Computed values

Calculations on the (101) MnCo5 surface (space group P4/mmm) (9.5 Å thick film) with DFT-PBEsol (remark: doubtful) yield an average nearest-neighbour interatomic distance of 2.364 Å, a film thickness (nucleus to nucleus) of 8.544 Å and a shortest interatomic distance d_min of 2.284 Å.

With DFT-r2SCAN, we obtain for neutral Va_Ta (site 1 of 2) in Zr2Ta3C5 (space group I4/mmm) (50-atom supercell, referenced to the pure elements) a defect formation enthalpy ΔH_f of 4.59 eV.

With DFT-HSE06, we obtain for Te_As (site 4 of 4) in BiAs2S4 (space group P1) (1/8 substitution) a calculated maximum bandgap in the neighbourhood of the Fermi energy of 0.916 eV, a calculated HOMO-LUMO energy gap ΔE_HL of 0.815 eV, a net spin magnetic moment per cell of 1 μB and a max. atomic spin moment m_s of 0.420 μB.

With CAM-B3LYP, we obtain for Se_Br (site 1 of 3) in K2CuBr3 (space group Pnma) (1/24 substitution) a net spin magnetic moment per cell of 1 μB and a max. atomic spin moment m_s of 0.440 μB.

Calculations on a neutral N interstitial in Li2IrSi3 (space group P63/mmc) (36-atom cell) with DFT-r2SCAN yield a maximum atomic displacement in the host lattice of 0.189 Å.

With DFT-HSE06, we obtain for the (110) surface of Mo4Rh5Zn (space group P4/mmm) (3.9 Å film) (remark: doubtful: it includes the strain energy of another functional's geometry) a specific surface energy of 2.67 J/m^2.

With DFT-PBEsol, we obtain for Fe substituting for Rh in Mg3TiRh4 (space group P4/mmm) (1 in 16) a D(E) averaged from about 0.4 eV below to about 0.4 eV above E_F of 0.474 states/eV per atom, a spin polarization P close to the Fermi level of -23.69 %, a net spin magnetic moment per cell of 2.469 μB and a max. atomic spin moment m_s of 2.415 μB.

With DFT-HSE06, we obtain for neutral Va_In (13-fold site) in Pd5In6 (space group C2/m) (Pd-rich limit, 33-atom supercell) (remark: doubtful: it includes the strain energy of another functional's geometry) a defect formation enthalpy ΔH_f of 0.30 eV.

With OFR2, we obtain for Cl substituting for Se in TaW3S6Se2 (space group Pmm2) (1 in 4) a D(E) averaged from about 0.4 eV below to about 0.4 eV above E_F of 0.168 states/eV per atom.

With DFT-r2SCAN, we obtain for Au substituting for Mg in MgHfN2 (space group I41/amd) (1 in 8) (remark: doubtful: the moment doesn't fit the electron count, so bands are partly filled on this k-mesh) a net spin magnetic moment per cell of 0.872 μB and a max. atomic spin moment m_s of 0.315 μB.

Calculations on germanium telluride (space group Fmmm) with DFT-HSE06 yield a calculated band gap of 0.00 eV. In the lab, GeTe (distorted rock salt, R3m) shows a band gap of 0.6 eV.

With PET-OMat-S (machine-learned potential), we obtain for Ta2WCo9 (space group P-3m1) an elastic stiffness constant C44 of 112.0 GPa, a Poisson's ratio (Hill) of 0.267, a polycrystalline longitudinal elastic wave velocity v_l of 5.646 km/s, a speed of sound (shear waves, polycrystal) of 3.185 km/s and a Debye temperature Θ_D from the average sound velocity of 462.3 K.

Calculations on the (101) Ta4Nb5Rh surface (space group P4/mmm) (9.6 Å thick film) with DFT-PBEsol yield an E_vac − E_F of 3.73 eV.

Calculations on Pd4Sn (space group Fdd2) with DFT-r2SCAN yield an a of 9.657 Å, a lattice parameter b of 13.60 Å and a lattice constant c of 4.880 Å.

Calculations on Ti_In in In2Ga2PAs3 (space group Amm2) (1/8 substitution) with HLE16 yield a net spin magnetic moment per cell of 1 μB and a max. atomic spin moment m_s of 1.255 μB.

With DFT-PBEsol, we obtain for a (10-10) film of MgLaPd2Ge2 (about 8 Å thick (on the ordered crystal's own axes), with Ag for the outermost Pd) (remark: doubtful) a D(E) averaged from about 0.2 eV below to about 0.2 eV above E_F of 0.647 states/eV per atom.

Calculations on FePd3Ag (space group C2/m) with PET-OMat-S (machine-learned potential) yield a B_0 of 135 GPa.

Calculations on neutral N_i in ScSbTe (space group I4/mmm) (30-atom supercell, referenced to the pure elements) with DFT-PBEsol (remark: doubtful) yield a defect formation enthalpy ΔH_f of 1.38 eV.

With PET-MAD-S 1.6 (machine-learned potential), we obtain for the (001) SrLaSi3 surface (space group Cmcm) (14.1 Å thick film) a specific surface energy of 0.65 J/m^2.

With DFT-HSE06, we obtain for BaOsTeO6 (space group P312) (remark: doubtful) a calculated maximum bandgap in the neighbourhood of the Fermi energy of 1.461 eV.

With DFT-PBEsol, we obtain for the (11-20) surface of Sr2Au2PAs (space group P-6m2) (8.8 Å film) an ionization potential (IP) of 3.73 eV.

With DFT-PBEsol, we obtain for neutral O_i in HfMoAs (space group P31m) (27-atom supercell, referenced to the pure elements) a defect formation enthalpy ΔH_f of -1.58 eV.

With HSE06+D3, we obtain for a sheet of As2O3 (space group C2) (4 layers) an ionization potential (IP) of 6.58 eV.

Calculations on the (10-10) Zr6PdSe2 surface (space group P-62m) (19.3 Å thick film) with r²SCAN+SOC (remark: doubtful: it includes the strain energy of another functional's geometry) yield a specific surface energy of 1.27 J/m^2.